Crystal & Symmetry & System & Functional & Remark & E$_f$ [eV per atom] & expt. \\
\hline
Au$_4$Cu$_3$PdSn$_4$ & #12 & - & RPBE & doubtful: it includes the strain energy of another functional's geometry & -0.13 & - \\
AlGa$_2$P$_4$Y & #6 & - & MACE-MPA-0 (machine-learned potential) & - & -0.55 & - \\
Bi1 N1 Zr3 & Cmcm, no. 63 & - & PBE & - & -0.92 & - \\
AlI$_4$Li & #109 & - & PET-OMat-S+D3(BJ) (machine-learned potential) & - & -1.04 & - \\
BeTe & Fm-3m & - & PBE & - & 0.20 & - \\
ordered Sc$_2$Se$_{1.5}$Te$_{1.5}$ & #6 & - & PBE+D3(BJ) & - & -1.40 & - \\
MoN$_2$Ti$_3$ & #20 & - & PET-OMat-S (machine-learned potential) & - & -1.11 & - \\
O$_4$SiTi & #216 & initial space group F$\bar{4}$3m & PBEsol & - & -2.96 & - \\
AgNaSc$_2$Te$_4$ & #123 & - & AM05 & - & -0.82 & - \\
CoIrTi & #74 & - & r²SCAN & doubtful: it includes the strain energy of another functional's geometry & -0.39 & - \\
Sm3Ni8B6 & Fmmm & - & PBE & - & -0.39 & - \\
KNaMn2F6 & P21/m & - & PBE+U & - & -3.00 & - \\
C$_2$Mn$_7$V & #123 & - & LDA & doubtful & 0.00 & - \\
In2O3 & C2/m & - & MACE-MPA-0 (machine-learned potential) & - & -1.67 & In2O3 (Ia-3): formation enthalpy = -925.8 kJ/mol (298 K, Kubaschewski thermochemical tables) \\
Cl$_2$Mn$_3$Na$_2$P$_2$ & #15 & - & PET-OMat-S (machine-learned potential) & - & -0.47 & - \\
ordered Ta$_{0.5}$Nb$_{0.5}$MnRu$_2$ & #166 & - & PBE & - & -0.21 & - \\